Computed values

In the lab, YNbO4 (C2/c) at ambient pressure shows a band gap of 4.1 eV. We ran HSE06 hybrid DFT on yttrium niobate (P2/c) (at 5 GPa) and found that its theoretical Eg^dir is 5.356 eV.
We ran MGGAC on Bi2STeCl2 (P3m1) (-1% uniaxial strain along [0001]) and found that its theoretical Eg^dir is 1.715 eV.
When LuCoH6 (R-3m) (+2.25% biaxial strain in the (0001) plane, other dimensions held) is calculated with DD-RSH-CAM, the theoretical Eg^dir is 3.664 eV.
Experiment gives Ga0.4Al0.6N (alloy, P63mc) a band gap of 5.0 eV (film, 10 K, band-edge photoluminescence peak). We ran PBE0 on ordered Ga0.4Al0.6N (I4/mmm) (at 4 GPa) and found that its theoretical Eg^dir is 5.181 eV.
In experiments on unstrained ScCuO2 (3-layer polytype, R-3m), the optical gap is 3.88 eV (powder, UV-vis absorption spectra). We ran GLLB-SC on delafossite ScCuO2 (R-3m) (-3.6% uniaxial strain along [0001], other dimensions held) and found that its theoretical Eg^dir is 4.896 eV.
When magnesium pyrovanadate (C2/m) is calculated with HSE06 hybrid DFT, the theoretical Eg^dir is 4.202 eV.
When CuNCO (Cmcm) is calculated with HSE06+D3(BJ), the theoretical Eg^dir is 3.499 eV, the hole effective mass mh* harmonically averaged over directions is 1.148 mₑ, the G_VRH is 13.41 GPa, the VRH Young's modulus is 33.95 GPa and the VRH Poisson's ratio is 0.266.
We ran r2SCAN meta-GGA on Sr3BaS4 (Cmmm) and found that its theoretical Eg^dir is 2.768 eV.
When MgSnBr6 (R-3) (+3% biaxial strain in the (0001) plane) is calculated with HISS+SOC, the theoretical Eg^dir is 2.676 eV, the total energy per atom referenced to zero strain is 4.961 meV/atom and the average of the two in-plane principal stresses (tension taken as positive) is 0.852 GPa.
When ordered In0.4Al0.6N (R3m) is calculated with GW (G0W0 from r²SCAN), the theoretical Eg^dir is 2.064 eV.
When TiHf3S5Se3 (P3m1) is calculated with M11, the theoretical Eg^dir is 5.210 eV.
When ordered Hf0.5Zr0.5Si2C3 (Cm) is calculated with HSE06 hybrid DFT, the theoretical Eg^dir is 1.169 eV.
When ordered Sn0.25Si0.75 (Pmmn) (-1.5% uniaxial strain along [010]) is calculated with DFT (PBEsol), the theoretical Eg^dir is 0.289 eV.
We ran LC-ωPBE+SOC on Pb5Ge2S5Se2 (R3m) and found that its theoretical Eg^dir is 4.220 eV.
When ordered Zn0.2Cd0.8S0.2Se0.8 (Imm2) (+1.5% shear strain between [100] and [010]) is calculated with evGW@r²SCAN, the theoretical Eg^dir is 1.726 eV.
In the lab, LaGaO3 (Pnma) shows a band gap of 4.4 eV. When LaGaO3 (P63/mmc) is calculated with HSE06 hybrid DFT, the theoretical Eg^dir is 4.314 eV.